Computed values

According to PBE+D3(BJ), a 2D sheet of monoclinic InSe (1 layer) has an ionization potential of 5.44 eV.
At the PBEsol level, Br4Cd3F2 (I4/mmm) shows a volume of 29.5 A^3/atom.
At the LDA level, GeO8Sn3 (Cmmm) shows a calculated largest energy gap near the Fermi level of 0.283 eV and a calculated energy separation between the highest filled and lowest empty states of 0.283 eV.
According to HSE06@PBE, a 2D sheet of BiSbSeTe2 (R3m) (2 layers) (remark: doubtful) has an electron affinity χ of 4.27 eV.
At the HSE06@PBE level, the (11-20) surface of InAlSb2 (P3m1) (6.7 Å film) shows a calculated minimum direct band gap of 1.523 eV.
According to PBEsol, a neutral Ni-on-As antisite defect (Ni(As)) in pyrite-type As2Ni (24-atom cell) has a DOS near E_F (about ±0.4 eV) of 0.410 states/eV per atom.
According to PBEsol, a thin (111)-oriented layer of Ag2O (about 11 Å thick, with S for the outermost O) has a calculated bandgap of 0.63 eV.
At the PBE+D3(BJ) level, Hf3S5Se (P31m) shows a direction-averaged hole mass m_h (harmonic mean) of 0.575 mₑ.
According to rSCAN, HfN4TiZr2 (Pmm2) (remark: doubtful: it includes the strain energy of another functional's geometry) has a formation enthalpy of -1.97 eV/atom.
Measurements on TeZn (F-43m) find a surface energy of 0.56 J/m² ((110) face, fracture energy, fracture experiments). At the LDA level, the (10-10) face of TeZn (P6_3mc) (7.4 Å film) (remark: doubtful: it includes the strain energy of another functional's geometry) shows a surface energy γ of 0.49 J m-2.
At the r2SCAN level, a neutral Cd-site vacancy (V(Cd)) in stannite CdCu2GeSe4 (32-atom cell) shows a mean radial shift ⟨Δr⟩ of the defect's first neighbours (negative if inward) of -0.213 Å and a largest host-atom relaxation distance of 0.223 Å.
According to PBEsol, the (0001) surface of ReFe3 (P63/mmc) (10.0 Å film) (remark: doubtful) has a ⟨d_NN⟩ of 2.410 Å, an extent of the slab's atomic coordinates along the surface normal of 7.889 Å and a smallest interatomic separation of 2.393 Å.
At the PBE0@PBE level, AlGa2In5Se5Te3 (Pm) shows a calculated bandgap of 1.66 eV.
In experiments on S2Ta (hexagonal), the formation enthalpy is -354 kJ/mol (298 K). At the PBE level, 1T-S2Ta (remark: doubtful: it includes the strain energy of another functional's geometry) shows a formation enthalpy of -1.11 eV/atom.
According to LDA, the (11-20) surface of LiFeSSe (P3m1) (7.0 Å film) (remark: doubtful) has a surface energy γ of 0.21 J m-2.
At the r2SCAN level, a substitutional P impurity at the Se site (P(Se)) (site 2 of 4) in Cd2SSe (Pm) (1 in 8) shows a calculated largest energy gap near the Fermi level of 1.047 eV and a calculated energy separation between the highest filled and lowest empty states of 0.000 eV.
According to r2SCAN, half-Heusler AsCdLi (F-43m) has a calculated minimum direct band gap of 0.308 eV.
According to PET-OMAD-S (machine-learned potential), a substitutional Mo impurity at the Ta site (Mo(Ta)) in NbO5Ta (Pm) (1 in 4) has a substitution energy of 3.43 eV.
At the PBEsol level, a neutral Si-on-Ta antisite in TaSiC2 (P63mc) (32-atom cell, from the pure elements) (remark: doubtful: it includes the strain energy of another functional's geometry) shows a ΔE_f of 0.11 eV.
At the PBEsol level, the (11-20) face of HfN2V (P-6m2) (8.9 Å film) (remark: doubtful) shows a maximum spin magnetic moment on a single atom of 1.048 μ_B.
At the PBE level, a neutral W-on-Se antisite defect (W(Se)) (site 2 of 3) in MoSSe3W (P3m1) (24-atom cell) shows a total spin magnetic moment of the cell of 2 μ_B and a maximum spin magnetic moment on a single atom of 1.662 μ_B.
According to r2SCAN, the (010) face of GeNiPtSi (P2_1/m) (7.2 Å film) has a surface energy γ of 1.57 J m-2.
According to r2SCAN, a 2D sheet of Al3In3Se4Te2 has a ⟨d_NN⟩ of 2.534 Å, a distance between the outermost atomic planes of 5.535 Å, a cell length a of 3.992 Å, a unit-cell parameter b of 20.69 Å and an average distance from Al to its 4 nearest neighbors of 2.536 Å.
According to LDA, AuGe4Rb3 (Pmmn) has a formation enthalpy of -0.31 eV/atom.
According to PBE, Al5As3PSb (Imm2) has a volume of 24.2 A^3/atom.
At the PBEsol level, a thin (110)-oriented layer of InLiO (about 9 Å thick (on the ordered crystal's own axes)) shows a WF of 4.19 eV.
At the SevenNet-l3i5 (machine-learned potential) level, MgO2Zn (Cm) shows a volume of 12.3 A^3/atom.
At the PBEsol level, the (110) face of Pb4SSe3 (P4/mmm) (15.1 Å film) shows a surface energy γ of 0.26 J m-2.
At the PBE+D3(BJ) level, a 2D sheet of ScTe10V (Amm2) (2 layers) (remark: doubtful) shows a total magnetic moment per atom of 0.04 μB/atom.
At the MACE-MPA-0 (machine-learned potential) level, BaOPbSr2 (P4/mmm) shows a volume of 30.1 A^3/atom.
Experimentally, In0.75Ga0.25As (alloy, F-43m) has a band gap of 0.57 eV (12 K, band-to-band photoluminescence peak). According to B3LYP, luzonite-type As4GaIn3 (P-43m) (remark: doubtful: the run may have ended in a false, metastable or unconverged electronic or spin state) has a calculated bandgap of 0.00 eV.
At the PBEsol level, C2GeSi2Sn (Cm) shows a DOS near E_F (about ±0.4 eV) of 0.115 states/eV per atom.